With HSEsol+SOC, we obtain for delafossite PdCoO2 (R-3m) (+1.6% biaxial strain in the (10-10) plane) a calculated bandgap energy of 0.0 eV. Experiment gives unstrained PdCoO2 (R-3m) a band gap of 0 eV (a metal, no gap).

Calculations on ZnWO4 (P2/c) (-1.2% uniaxial strain along [001]) with r²SCAN yield a strain energy of 1.054 meV atom⁻¹ and a tension-positive uniaxial stress of -2.562 GPa.